Simulation summary

Co3 H3 Ni4 (space group No. 146)
functional: r2SCAN meta-GGA
mass per unit volume: 8.54 g cm⁻³
formation energy with respect to competing phases: 70 meV per atom
E_coh per atom: 3.93 eV/atom
density of states at the Fermi level: 0.57 per eV per atom

Cu1 Fe2 Na1 S1 Te3 (space group No. 8)
functional: r2SCAN meta-GGA
mass per unit volume: 4.58 g cm⁻³
formation energy with respect to competing phases: 53 meV per atom
E_coh per atom: 3.40 eV/atom

Ca1 Mg1 N2 (space group No. 194)
functional: r2SCAN meta-GGA
ΔE_f: -0.62 eV/atom

Li5 Mn4 O10 (space group No. 1)
functional: r2SCAN+U
atomic volume: 8.9 Å3/atom

RbBF4 (space group F-43m), start: r²SCAN
functional: G0W0@r2SCAN
smallest direct quasiparticle gap from G0W0 on top of r2SCAN: 12.45 eV
offset of the smallest direct gap above the band gap in G0W0 starting from r2SCAN: 0.00 eV

Ge1 O6 Pt1 Sr2 (space group No. 225)
functional: r2SCAN meta-GGA
atomic volume: 11.8 Å3/atom

Au3 Ca7 (space group No. 186)
functional: r2SCAN meta-GGA
atomic volume: 31.2 Å3/atom
observed: Au3 Ca7 (Pbca): volume 31.17 Å³/atom (diffraction)

Ag1 O2 Sr1 (space group No. 12)
functional: r2SCAN meta-GGA
calculated direct gap E_g^dir: 0.96 eV

Ba1 Cd2 P2 (space group No. 194)
functional: r2SCAN meta-GGA
ΔE_f: -0.74 eV/atom

Ag4 As1 Cl1 O4 (space group No. 82)
functional: r2SCAN+rVV10
ΔE_f: -0.72 eV/atom

Hf1 Lu1 O6 Ta1 (space group No. 29)
functional: r2SCAN meta-GGA
ΔE_f: -3.57 eV/atom

Tl3SbBr6 (space group P21/c)
functional: DFT (PBE)
ΔE_f: -0.80 eV/atom

Au1 Pb1 Pd1 (space group No. 62)
functional: r2SCAN meta-GGA
atomic volume: 20.1 Å3/atom

Al3 B1 H16 Li4 (space group No. 82)
functional: r2SCAN meta-GGA
atomic volume: 12.9 Å3/atom

Pt3 Sn3 Ti2 (space group No. 193), non-spin-polarized
functional: r2SCAN meta-GGA
atomic volume: 19.0 Å3/atom

Bi1 K2 Sc1 Te4 (space group No. 13)
functional: HSE06 hybrid DFT
net magnetization: 0.00 μB per atom